Simulation summary

## (111) Ag surface, 7.0 Å film
PBEsol results
work function φ: 4.54 eV
expt.: work function 4.6 eV (fcc, (111) face, 300 K, UPS secondary electron cutoff)

## Li-Ba-Bi compound LiBaBi [No. 187], (11-20) surface plane, 7.3 Å film
PBE results
work function φ: 3.16 eV

## Mg-Y-Ga compound MgYGa [No. 189], (10-10) surface plane, 12.3 Å film
r2SCAN results
work function φ: 3.27 eV

## (111) L12 TiPt3 surface [No. 221], 6.8 Å film
PBEsol results
work function φ: 5.28 eV
expt.: work function 5.02 eV (single crystal, (111) face, ultraviolet photoelectron spectroscopy)

## 3R-TaS2 [R3m], sheet, 2 layers
PBE+D3(BJ) results
work function φ: 5.94 eV
expt.: TaS2 (P63/mmc): work function 5.6 eV

## PdNiGe2 (palladium nickel germanide) [No. 31], (100) surface plane, 5.2 Å film
PBEsol results
work function φ: 4.47 eV

## TiS2 [P-3m1], sheet, 5 layers
PBE+D3(BJ) results
work function φ: 5.83 eV

## Co-Cu compound CoCu [No. 12], (100) surface plane, 4.0 Å film
PBEsol results
work function φ: 4.90 eV

## (10-10) Fe2P-type Pd2Ge surface, 5.8 Å film
PBEsol results
work function φ: 4.77 eV

## HfZr2N3 [Immm], (010) surface, 6.8 Å film
PBEsol results
work function φ: 2.26 eV

## Ni-Cu compound NiCu6 [No. 12], (100) surface plane, 4.2 Å film
LDA results
work function φ: 5.07 eV

## Li2MgPb [P63/mmc], (0001) surface, 17.3 Å film
RPBE results
remark: doubtful: the k-mesh, or the interpolation on it, may be too coarse
work function φ: 2.93 eV

## (110) Heusler NbNi2Al surface, 6.3 Å film
LDA results
work function φ: 4.21 eV

## Sn3S5Se, I on the S site (site 1 of 2) in a sheet, 5% I
LDA results
work function φ: 5.41 eV

## Fe-Ni compound Fe2Ni [No. 164], (0001) surface plane, 12.1 Å film
revPBE results
work function φ: 3.87 eV

## Mn3Sn [P63/mmc], (0001) surface, 6.4 Å film
r2SCAN+rVV10 results
remark: doubtful
work function φ: 4.41 eV